According to HSE06@PBE, the (10$\bar{1}$0) surface of ZnO (zinc oxide) (t$_{film}$ = 14.0 Å) has a calculated smallest direct gap of 2.515 eV. In the lab, bulk ZnO (wurtzite, P63mc) shows a band gap of 3.35 eV (300 K, direct).
According to PBE0@PBE, the (010) surface of Zn2SSe (Pmc21) (20.5 Å film) has a calculated smallest direct gap of 3.323 eV.
At the r²SCAN level, ZrTi$_{2}$SnS$_{8}$ (zirconium titanium tin sulfide) (No. 3) (remark: doubtful: the cell's symmetry or starting geometry may have kept it from a lower structure) shows a calculated smallest direct gap of 0.373 eV.
According to HSE06@PBE, the (10-10) surface of wurtzite SiGe (P63mc) (6.8 Å film, hydrogen-capped) has a calculated smallest direct gap of 1.730 eV.
According to PBE+D3(BJ), the (11-20) surface of In2PSb (R3m) (8.8 Å film) has a calculated smallest direct gap of 0.960 eV.
At the TPSS level, the (11$\bar{2}$0) surface of BiSb (bismuth antimonide) (No. 160) (t$_{film}$ = 8.8 Å) (remark: doubtful: the gap is so narrow that the bands may be crossed or inverted) shows a calculated smallest direct gap of 0.352 eV.
According to TPSS, an atomically thin sheet of ordered InSe$_{0.75}$S$_{0.25}$ (No. 8) (1-layer slab) has a calculated smallest direct gap of 1.879 eV.
At the GGA-PBEsol level, the (001) surface of Ti3O5 (Cmcm) (5.0 Å film) shows a calculated smallest direct gap of 0.854 eV. As measured, bulk Ti3O5 (C2/m) has a band gap of 0.14 eV.